| Crystal | Symmetry | System | Functional | Mean atomic volume [Å³/atom] | observed |
|---|---|---|---|---|---|
| L12 MnPt3 | Pm-3m, No. 221 | at 6 GPa | DFT (r2SCAN) | 15 | MnPt3 (Pm-3m) at ambient pressure: volume 14.83 Å³/atom (diffraction) |
| KLaZr2O6 | Pmma, No. 51 | -0.75% biaxial strain in the (001) plane | DFT (PBE) | 14 | - |
| Nb4IrCu3 | P4/mmm, No. 123 | - | RPBE | 16 | - |
| RbMnFeF6 | C2/c, No. 15 | - | PBE+U | 17 | - |
| InVSe4 | Cmmm, No. 65 | at 5 GPa | DFT (LDA) | 22 | - |
| cubic perovskite PbGeO3 | - | - | DFT (r2SCAN) | 11 | PbGeO3 (R-3): volume 17.08 Å³/atom (293 K, diffraction) |
| HfNb3O8 | Immm, No. 71 | - | DFT (PBEsol) | 12 | - |
| HfNi2Si2 | I4/mmm | -1% biaxial strain in the (001) plane | PET-OMAD-S (machine-learned potential) | 13 | - |
| Rb5Mn2FeO6 | I-42d, No. 122 | - | PBE+U | 21 | - |
| ZrGeO4 | I-4m2 | +3% biaxial strain in the (110) plane | SevenNet-0 (machine-learned potential) | 13 | unstrained ZrGeO4 (I41/a): volume 10.41 Å³/atom (diffraction) |
| rock-salt AgCl | Fm-3m | - | DFT (LDA) | 19 | volume 21.33 Å³/atom (diffraction) |
| HfNb3Si4 | Pm, No. 6 | - | rev-vdW-DF2 | 16 | - |
| c-BAs | - | - | LAK | 14 | volume 13.63 Å³/atom (diffraction) |
| HfZrGe2O8 | Amm2 | - | DFT (r2SCAN) | 11 | - |
| Cu2Cd2N | P4/mmm, No. 123 | at 3 GPa | DFT (PBE) | 15 | - |
| ordered Cd0.5Hg0.25Zn0.25Te | P3m1, No. 156 | - | DFT (PBE) | 35 | - |